First-principles data

Q: What does HSE06@PBE give for a (10-10) film of Al5GaN6 (about 9 Å thick ({11-20} on the underlying hexagonal axes), with In for the outermost Al)?
A: The calculated band gap is 2.09 eV.

Q: What does optB88-vdW give for a freestanding sheet of InGaSe2 (P63mc) (3 ML)?
A: The calculated band gap is 0.73 eV.

Task: estimate the PBE result for In2PAs (P213).
Answer: calculated band gap 0.00 eV

Experimentally, bulk SiO2 (P42/mnm) has an optical gap of 8.75 eV (single crystal, 290 K, optical absorption threshold).
Task: estimate the HSE06@PBE result for rutile-type silica(110) surface (12.0 Å thick film).
Answer: calculated band gap 5.91 eV

Q: What does r2SCAN+D4 give for BiSbSe3 (R3m) (remark: doubtful: the gap is so narrow that the bands may be crossed or inverted)?
A: The calculated band gap is 0.14 eV.

Task: estimate the PBE result for ScGaIn2O6 (R3).
Answer: calculated band gap 2.73 eV

Q: What does optB86b-vdW give for SnGeSbGaTe5 (P3m1)?
A: The calculated band gap is 0.00 eV.

Task: estimate the revPBE result for YScInN3(11-20) surface (P3m1) (6.7 Å thick film).
Answer: calculated band gap 0.98 eV

Q: What does PBE0@PBE give for potassium niobate (Amm2)?
A: The calculated band gap is 4.73 eV.

As measured, Si (Fd-3m) has a band gap of 1.1 eV (bulk).
Task: estimate the PBE result for silicon.
Answer: calculated band gap 0.62 eV

Measurements on bulk SrB6 (cubic hexaboride, Pm-3m) find a band gap of 1.15 eV (single crystal, ARPES).
Task: estimate the PBEsol+D3 result for strontium hexaboride(110) surface (Pm-3m) (8.9 Å thick film).
Answer: calculated band gap 0.00 eV

As measured, bulk AlN (zincblende, F-43m) has a band gap of 5.34 eV.
Q: What does MS2 give for the (110) surface of AlN (F-43m) (9.3 Å film)?
A: The calculated band gap is 2.91 eV.

Experimentally, bulk ZrSiO4 (body-centred tetragonal, I41/amd) has a band gap of 6.5 eV (approximate experimental value).
Task: estimate the HSE06@PBE result for zircon-type ZrSiO4(110) surface (9.4 Å thick film).
Answer: calculated band gap 6.40 eV

Q: What does HSE06 give for SrCeO3 (P3m1)?
A: The calculated band gap is 3.63 eV.

Q: What does r2SCAN+rVV10 give for the (11-20) surface of AlNbN2 (R-3m) (8.7 Å film)?
A: The calculated band gap is 0.00 eV.

Q: What does LDA give for NbMoAs2 (P-6m2)?
A: The calculated band gap is 0.00 eV.

Q: What does r2SCAN give for HfTa2Nb3N6 (Cm)?
A: The calculated band gap is 0.00 eV.

Q: What does HSE03 give for Al2GaNP2(11-20) surface (P3m1) (5.5 Å thick film)?
A: The calculated band gap is 1.28 eV.

Q: What does PBEsol give for Si2CGe(100) surface (Pmn21) (10.1 Å thick film)?
A: The calculated band gap is 0.28 eV.

Q: What does rev-vdW-DF2 give for HfPtS2Te2 (Pm)?
A: The calculated band gap is 0.00 eV.

Q: What does RPBE give for GeSiO4(100) surface (Cmmm) (15.3 Å thick film)?
A: The calculated band gap is 2.58 eV.

In experiments on bulk GaP (F-43m), the band gap is 2.2 eV (surface-barrier photoresponse).
Task: estimate the PBEsol result for gallium phosphide(110) surface (7.7 Å thick film).
Answer: calculated band gap 1.11 eV

Q: What does HSE06@PBE give for a freestanding sheet of NaLiNb2Br12 (Pc) (1L)?
A: The calculated band gap is 2.87 eV.

Task: estimate the r2SCAN+D4 result for In3NP2 (P3m1).
Answer: calculated band gap 0.00 eV

Task: estimate the HSE06@PBE result for a freestanding sheet of SnGe2S3Se3 (P31m) (3 ML) (remark: doubtful: the smearing may have much effect on the result).
Answer: calculated band gap 0.74 eV

Q: What does HSE06@PBE give for Ge2STe(010) surface (Cm) (8.1 Å thick film)?
A: The calculated band gap is 1.46 eV.

Q: What does LDA give for VW(010) surface (Cmmm) (4.4 Å thick film)?
A: The calculated band gap is 0.00 eV.

Q: What does r2SCAN give for NbRu2Ti (Fm-3m)?
A: The calculated band gap is 0.00 eV.

Task: estimate the HSE06@PBE result for the (100) surface of BiSi2TaO8 (I-4m2) (6.9 Å film).
Answer: calculated band gap 4.23 eV

Task: estimate the WC result for a (100) surface slab of NbMnGe4 (~8 Å thick ({001} of the parent tetragonal lattice), outermost Ge replaced by Pb).
Answer: calculated band gap 0.00 eV

In experiments on bulk GaSb (zinc blende, F-43m), the band gap is 0.81 eV (0 K, temperature-dependent photoluminescence).
Q: What does PBEsol+D3(BJ) give for the (110) surface of GaSb (P4/mmm) (8.7 Å film)?
A: The calculated band gap is 0.00 eV.

Task: estimate the B3LYP result for Al2AsBi(11-20) surface (P3m1) (8.6 Å thick film).
Answer: calculated band gap 2.01 eV